According to rev-vdW-DF2, FeRhGe [P-62m, hexagonal] has a DOS near EF (about ±0.4 eV) of 0.890 states/eV per atom, a spin polarization around the Fermi energy of -62.81 % and a highest spin magnetic moment among all atomic sites of 2.664 μB.

According to r²SCAN+rVV10, a substitutional strontium impurity at the barium site (Sr_{Ba}) in ThCr2Si2-type BaPd2As2 [I4/mmm, tetragonal] (1 in 5) has a DOS near EF (about ±0.4 eV) of 0.446 states/eV per atom.

At the PBEsol level, CaP3 [C2/m, monoclinic] shows a DOS near EF (about ±0.4 eV) of 0.079 states/eV per atom.

According to optB88-vdW, a neutral vacancy on the germanium sublattice (V_{Ge}) (site 2 of 3) in Ge3Bi2Te6 [Cm, monoclinic] (33-atom cell) has a DOS near EF (about ±0.4 eV) of 0.236 states/eV per atom.

At the r²SCAN+rVV10 level, a neutral Hg vacancy in CsCl-type LaHg [Pm-3m] (32-atom cell) (remark: doubtful) shows a DOS near EF (about ±0.4 eV) of 1.089 states/eV per atom.

At the PBEsol level, a substitutional lead atom (Pb_{Sn}) in bct Sn [I4/mmm, tetragonal] (3.12% Pb) shows a DOS near EF (about ±0.4 eV) of 0.560 states/eV per atom.

At the r2SCAN level, NbCrP [Pnma, orthorhombic] (remark: doubtful: the cell's symmetry or starting geometry may have kept it from a lower structure) shows a DOS near EF (about ±0.4 eV) of 0.473 states/eV per atom, a spin polarization around the Fermi energy of 8.89 % and a highest spin magnetic moment among all atomic sites of 1.988 μB.

At the PBEsol level, a neutral silicon-on-palladium antisite (Si_{Pd}) in PtPdSi [I-4m2, tetragonal] (24-atom cell) shows a DOS near EF (about ±0.4 eV) of 0.424 states/eV per atom.

When MgMn6Ge6 (P6/mmm) is measured, the ordered moment is 2.02 μB (for Mn, 1.4 K, neutron powder diffraction). According to PBEsol, MgMn6Ge6 [P6/mmm, hexagonal] has a DOS near EF (about ±0.4 eV) of 0.681 states/eV per atom, a spin polarization around the Fermi energy of 2.43 % and a highest spin magnetic moment among all atomic sites of 1.965 μB.

At the PBE level, a neutral nitrogen interstitial (N_{i}) in fcc Pt (27-atom cell) (remark: doubtful) shows a DOS near EF (about ±0.4 eV) of 1.331 states/eV per atom.

According to PBE, a substitutional indium atom (In_{Ta}) in bcc Ta (1 in 32) has a DOS near EF (about ±0.4 eV) of 1.206 states/eV per atom.

At the PBEsol level, a neutral S-on-Re antisite in TaReS2Te2 [Imm2] (24-atom cell) shows a DOS near EF (about ±0.4 eV) of 0.397 states/eV per atom.

At the PBE+D3(BJ) level, a substitutional hafnium impurity at the tantalum site (Hf_{Ta}) (8-fold site) in Ta2Se [P4/nmm, tetragonal] (1 in 16) shows a DOS near EF (about ±0.4 eV) of 0.477 states/eV per atom.

At the vdW-DF-C09 level, a substitutional hafnium impurity at the titanium site (Hf_{Ti}) (site 1 of 2) in Ti3CN2 [C2/m, monoclinic] (1 in 15) shows a DOS near EF (about ±0.4 eV) of 0.337 states/eV per atom.

At the vdW-DF-cx level, NbWO4 [P-6m2, hexagonal] (remark: doubtful) shows a DOS near EF (about ±0.4 eV) of 0.327 states/eV per atom.

According to PBEsol, a substitutional palladium impurity at the nickel site (Pd_{Ni}) (next to 2 Ge, 4 Ni and 4 Si) in PtNi3GeSi3 [Pm, monoclinic] (16.7% Pd) has a DOS near EF (about ±0.4 eV) of 0.294 states/eV per atom.